First-principles data

compound; space group; system; observed; method; remark; maximum local spin moment [μB]
triclinic CsF6GaSn; P1; neutral F vacancy defect (Vac(F)) (site 1 of 6), periodic cell with 27 atoms; -; DFT-HSE06; doubtful: differences from other cells or methods may come from unequal k-meshes, smearings or other settings; 0.104
triclinic MnS4Sb2; P-1; -; -; DFT (LDA); not the ground state; 4.084
cubic F6In2MnZn; Fm-3m; -; -; BEEF-vdW; -; 4.577
triclinic Cl7Mo2O2Tl; P-1; substitutional Sb on the Mo site (Sb(Mo)) (5-fold site), 1-in-8 replacement; -; DFT-PBEsol; doubtful: the result may have an error that comes from the set-up or the analysis; 0.424
monoclinic FeLiO6Sn2; C2/c; -; -; LDA+U; not the ground state; 4.191
rhombohedral AlCoPtTi; R3m; -; -; SOGGA11; -; 1.253
Al2MnWO8; Cmmm; -; -; DFT-r2SCAN; -; 2.592
Cl6Cs2FeLi; -; slab cut parallel to the (110) plane, thickness ~14 Å, Br replacing the outermost Cl atoms; -; HISS; -; 4.237
polar orthorhombic O2Zr; -; substitutional In on the Zr site (In(Zr)), 1-in-8 replacement; -; WC; doubtful: the cell may not be fully relaxed; 0.162
L12 Pd3V; -; (111) slab, 4.4-Å-thick slab; -; DFT-r2SCAN; -; 2.041
rhombohedral F3K3MoO3; R3; substitutional Cl on the O site (Cl(O)), 1-in-12 replacement; -; r²SCAN+rVV10; doubtful: the result may have an error that comes from the set-up or the analysis; 0.503
monoclinic BiCu2O4; C2/c; -; -; DFT-HSE06; -; 0.647
weberite-type F7GaNa2Ni; -; -; -; DFT-r2SCAN; not the ground state; 1.756
tetragonal AsMnO8Y2; I-4m2; (100) slab, 7.1-Å-thick slab; -; DFT-r2SCAN; -; 1.519
NaNiAsO4; R-3; -; -; DFT-PBEsol; -; 1.565
monoclinic Ca2F8Rh; C2/m; -; -; DFT-r2SCAN; -; 0.619
orthorhombic Cd5STe5Zn; Pmm2; neutral Cd self-interstitial (Cd(i)), periodic cell with 24 atoms; -; DFT-r2SCAN; -; 0.021
Th3P4-type Sb4U3; -; -; ordered moment 2.36 μB (Th3P4 type, for U, U5-6 sites, net moment along [001]); MS-PBEl; -; 1.955
rhombohedral IrO6Sr4; R-3c; -; -; optPBE-vdW; -; 0.580
monoclinic Li3Ni2O6Sb; C2/m; (010) slab, 4.5-Å-thick slab; -; HISS; -; 1.694
Ba3Fe3Si2NbO14; P321; -; ordered moment 4.04 μB (for Fe, at 1.5 K, by neutron diffraction, on a powder); MVS; not the ground state; 4.082
trigonal CoIrO6Sr; P312; (11-20) slab, 10.1-Å-thick slab; -; DFT-HSE06; -; 2.063
rhombohedral MnO6SnY2; R3; -; -; r²SCAN+rVV10; -; 4.302
Zr3Fe; P4/mmm; (110) surface, 9.0 Å film; -; DFT-HSE06; doubtful; 2.417